At the PET-OMAD-S (machine-learned potential) level, Au2CdSnTe4 (space group I-42m, No. 121) (pressurized to 1 GPa) shows a volume of 32 Å³/atom.
According to MACE-MPA-0 (machine-learned potential), Ag2Cu3NiSn2 (space group R3m, No. 160) (pressurized to 4.5 GPa) has a volume of 15 Å³/atom.
At the PBEsol level, Mg2ZnO3 (space group I4/mmm, No. 139) (uniaxial strain ε = +0.8% along [100]) (remark: without LO-TO splitting) shows a highest zone-center phonon of 559 cm-1.
According to r²SCAN, Na4TlMnO4 (space group Pmn21, No. 31) has a magnetic moment of 0.4 μB/atom.
According to HSE06@PBE, Al3P2As (space group P3m1) has a calculated smallest direct gap of 3.227 eV.
At the PBEsol level, pyrochlore Cd2Os2O7 shows a density of states within about 0.4 eV of the Fermi level of 0.539 states/eV per atom.
According to r²SCAN, In3AuSn (space group Cm, No. 8) has a density of states within about 0.2 eV of the Fermi level of 0.390 states/eV per atom.
At the PBE level, PdNiSi2 (space group P21/m) (+1% biaxial strain in the (001) plane) shows a longest distance from Pd to its first shell of neighbours of 2.868 Å and a strain normal to the (001) plane of -1.014 %.
At the PBE level, CrFeAlSb (space group P21, No. 4) (uniaxial strain ε = +1% along [001]) shows a lattice constant a of 4.900 Å, a lattice constant b of 5.044 Å, a lattice constant c of 4.995 Å, a density of 6.903 g/cm³, a mean distance to the nearest neighbour of 2.544 Å and a shortest distance from Cr to its first shell of neighbours of 2.604 Å.
At the rigid-ion Morse (force field) level, Sc2O3 (space group R-3c, No. 167) (pressurized to 4 GPa) shows a volume of 12 Å³/atom. As measured, Sc2O3 (Ia-3) at ambient pressure has a volume of 11.92 Å³/atom (diffraction).
At the PBE0@PBE level, a sheet of Sb2Te3 shows a calculated smallest direct gap of 1.767 eV.
At the PBEsol level, Ba2CuO2Cl (space group R-3m, No. 166) (+2% biaxial (0001) strain at constant perpendicular cell length) shows a lowest optical phonon at the zone centre (negative if imaginary) of 42.90 cm⁻¹, a mean electronic relative permittivity of 3.702, a long-wavelength refractive index (mean over directions) of 1.924 and a birefringence (extraordinary less ordinary index) of -0.090.
According to PBE, RbI (space group P63/mmc, No. 194) (at 1 GPa, starting from the wurtzite structure) has an enthalpy relative to the P63/mmc structure of 89.64 meV/atom.
According to PBE+D3(BJ), ZnGeN2 (space group R3m, No. 160) has a lowest optical phonon at the zone centre (negative if imaginary) of 118.5 cm⁻¹.
At the PBEsol level, Cu2ScAlO4 (space group P-6m2, No. 187) (+3% biaxial (11-20) strain at constant perpendicular cell length) shows a mean distance to the nearest neighbour of 1.927 Å, a shortest distance from Sc to its first shell of neighbours of 2.094 Å and a longest distance from Sc to its first shell of neighbours of 2.110 Å.
According to PET-OMat-S (machine-learned potential), akimotoite (MgSiO3) (biaxially strained by +1.5% in the (0001) plane) has a volume of 9 Å³/atom. In experiments on unstrained MgSiO3 (R-3), the volume is 8.75 Å³/atom (diffraction).